First-principles data

* NbFeSb half-Heusler: BLYP unit cell dimension a 6.048 angstrom; vs expt.: a = 5.949 Å (polycrystal, 95.1% dense, X-ray diffraction)
* Cs3Bi2I6Cl3 (P-3m1): HSE V/N 44.4 Å³/atom
* CaNb2O6 (Pbcn): HSEsol calculated E_gap 5.40 eV
* Cs2CdGe3Se8 (P212121): r2SCAN+rVV10 formation energy from the elements -0.75 eV atom⁻¹